{"compound": "Hf2Zr2C3", "space_group": "C2/c", "method": "r²SCAN", "volume [Å³ per atom]": 14.6}
{"compound": "ZrNb2H6", "space_group": "Immm", "method": "r2SCAN+rVV10", "volume [Å³ per atom]": 8.2}
{"compound": "Co5Al4Ge", "space_group": "P4/mmm", "method": "GGA-PBEsol", "volume [Å³ per atom]": 11.4}
{"compound": "Fe6AlGe", "space_group": "P4/mmm", "method": "r²SCAN", "volume [Å³ per atom]": 12.1}
{"compound": "LaSnO", "space_group": "P4/nmm", "method": "HSE", "volume [Å³ per atom]": 23.3}
{"compound": "VIr3", "space_group": "Pm-3m", "method": "r²SCAN", "volume [Å³ per atom]": 13.8, "measured": "volume = 13.85 Å³/atom (diffraction)"}
{"compound": "LaNi2Ge2", "space_group": "C2/c", "method": "r²SCAN", "volume [Å³ per atom]": 17.8}
{"compound": "MoN", "space_group": "P6_3/mmc", "method": "r²SCAN", "volume [Å³ per atom]": 10.0, "measured": "MoN (P63mc): volume = 10.01 Å³/atom (diffraction)"}
{"compound": "K2LiVO4", "space_group": "C2/m", "method": "r²SCAN", "volume [Å³ per atom]": 15.0, "measured": "volume = 15.24 Å³/atom (diffraction)"}
{"compound": "wurtz-stannite Li2CdGeO4", "method": "r²SCAN", "volume [Å³ per atom]": 11.6, "measured": "volume = 11.65 Å³/atom (diffraction)"}
{"compound": "MgP2", "space_group": "P6_3/mmc", "system": "spin polarization neglected", "method": "optB86b-vdW", "volume [Å³ per atom]": 17.3}
{"compound": "Na3AgO2", "space_group": "Ibam", "method": "r2SCAN+rVV10", "volume [Å³ per atom]": 14.2, "measured": "volume = 14.74 Å³/atom (diffraction)"}
{"compound": "BaSr2MgSi2O8", "space_group": "P-3m1", "method": "r2SCAN+rVV10", "volume [Å³ per atom]": 13.0}
{"compound": "kesterite Cu2MgSnSe4", "method": "r2SCAN+rVV10", "volume [Å³ per atom]": 23.7}
{"compound": "HfMoC2", "space_group": "P63/mmc", "method": "r²SCAN", "volume [Å³ per atom]": 11.2}
{"compound": "LaMg2Ni9", "space_group": "R-3m", "method": "r²SCAN", "volume [Å³ per atom]": 13.4}
{"compound": "Dy2CO", "space_group": "C2/c", "method": "r²SCAN", "volume [Å³ per atom]": 15.2}
{"compound": "NbAs", "space_group": "Pnma", "method": "r²SCAN", "volume [Å³ per atom]": 18.1, "measured": "NbAs (I41md): volume = 17.39 Å³/atom (diffraction)"}
{"compound": "L21 Co2FeSi", "method": "r²SCAN", "volume [Å³ per atom]": 11.0}
{"compound": "Mg2Co5B4", "space_group": "Fmmm", "method": "r²SCAN", "volume [Å³ per atom]": 10.2}
{"compound": "CsYTe4", "space_group": "P4/nbm", "method": "r2SCAN+rVV10", "volume [Å³ per atom]": 37.0}
{"compound": "Hf4CN3", "space_group": "R-3m", "method": "r²SCAN", "volume [Å³ per atom]": 11.8}
{"compound": "Ti2Si", "space_group": "I4/mmm", "method": "r²SCAN", "volume [Å³ per atom]": 15.4}
{"compound": "Ga2S", "space_group": "P-3m1", "method": "r2SCAN+rVV10", "volume [Å³ per atom]": 18.4}
{"compound": "In3Te2Se2", "space_group": "C2/m", "method": "rev-vdW-DF2", "volume [Å³ per atom]": 28.3}
{"compound": "Sc5Sb4Se", "space_group": "Immm", "method": "r²SCAN", "volume [Å³ per atom]": 24.4}
{"compound": "SrMg2UN4", "space_group": "Fmm2", "method": "r²SCAN", "volume [Å³ per atom]": 13.7}
{"compound": "ErNi5B2", "space_group": "Immm", "method": "r²SCAN", "volume [Å³ per atom]": 10.8}
{"compound": "AgZn2AlS4", "space_group": "I-42m", "method": "r²SCAN", "volume [Å³ per atom]": 20.4}
{"compound": "ZnAlF5·2H2O", "space_group": "Imma", "method": "r2SCAN+D4", "volume [Å³ per atom]": 9.2}
{"compound": "LaMg2Bi2", "space_group": "P-3m1", "method": "r²SCAN", "volume [Å³ per atom]": 30.9}
{"compound": "Fe5Ir", "space_group": "Cmmm", "method": "r²SCAN", "volume [Å³ per atom]": 12.3}